Calculated properties

GaAlO3 (space group R-3), -1.2% uniaxial strain along [0001]
functional: PBE
volume: 9.4 Å³/atom

low cristobalite (silica)
functional: WC
volume: 13.0 Å³/atom
experiment: volume 14.27 Å³/atom (diffraction)

trigonal GeSiCSn (space group P3m1), biaxially strained by +0.8% in the (0001) plane
functional: PBE
volume: 19.3 Å³/atom

YScAlN3 (space group C2/m)
functional: PET-MAD-S 1.6 (machine-learned potential)
volume: 11.6 Å³/atom

rhombohedral EuSrSeTe (space group R3m), -3% uniaxial deformation along [0001]
functional: PBE
volume: 32.6 Å³/atom

rhombohedral ordered Si0.5Ge0.3Sn0.2 (space group R3m)
functional: PBE
volume: 24.3 Å³/atom

rhombohedral ordered Hf0.5Zr0.5Se2 (space group R-3m)
functional: r2SCAN
volume: 22.3 Å³/atom

cubic Sc2MnSe4 (space group Fd-3m), -4.5% uniaxial deformation along [001]
functional: SevenNet-l3i5 (machine-learned potential)
volume: 24.5 Å³/atom

tetragonal Pb3CdTe4 (space group I4/mmm)
functional: LDA
volume: 30.7 Å³/atom

orthorhombic Co4HfNbSi4 (space group Cmmm), biaxially strained by +1.6% in the (010) plane
functional: MACE-MPA-0 (machine-learned potential)
volume: 13.2 Å³/atom

rhombohedral InScZnO4 (space group R3m), biaxially strained by -1% in the (0001) plane
functional: SevenNet-l3i5 (machine-learned potential)
volume: 12.9 Å³/atom

tetragonal Ti5SiN8 (space group I-4), +2% uniaxial deformation along [100]
functional: PBE
volume: 12.3 Å³/atom

tetragonal AgScSe2 (space group I41/amd), +2% uniaxial deformation along [110]
functional: MACE-MPA-0 (machine-learned potential)
volume: 22.8 Å³/atom

tetragonal Na4VO4 (space group I-4)
functional: PET-OMat-S (machine-learned potential)
volume: 18.0 Å³/atom

L12-ordered Au3Cu
functional: WC
volume: 16.0 Å³/atom
experiment: volume 15.76 Å³/atom (diffraction)

hexagonal GaSc5N6 (space group P-6m2)
functional: PET-OMat-S+D3(BJ) (machine-learned potential)
volume: 13.0 Å³/atom

hexagonal Pd2BiAs (space group P-6m2)
functional: vdW-DF-cx
volume: 19.8 Å³/atom

monoclinic Ta3WC4 (space group C2/c)
functional: PET-MAD-S 1.6 (machine-learned potential)
volume: 10.9 Å³/atom

orthorhombic RuAsSb (space group Pmn21)
functional: PET-OMat-S (machine-learned potential)
volume: 19.4 Å³/atom

monoclinic ordered Hg0.5Zn0.5Se0.25Te0.75 (space group Pm), biaxially strained by +1% in the (001) plane
functional: PBE
volume: 31.7 Å³/atom

B20 nickel monosilicide, biaxially strained by +1% in the (001) plane
functional: PET-OMat-S (machine-learned potential)
volume: 11.5 Å³/atom
experiment: unstrained NiSi (Pnma): volume 12.15 Å³/atom (diffraction)

Co3Ge2 (space group P-6m2), +0.75% uniaxial strain along [0001]
functional: PBEsol
volume: 12.6 Å³/atom

monoclinic PtNi3SiGe3 (space group Pm), biaxially strained by +0.8% in the (001) plane
functional: PET-OMat-S (machine-learned potential)
volume: 14.2 Å³/atom

monoclinic Au5Cu3Sn8 (space group C2/m), biaxially strained by +0.75% in the (001) plane
functional: PBE
volume: 22.2 Å³/atom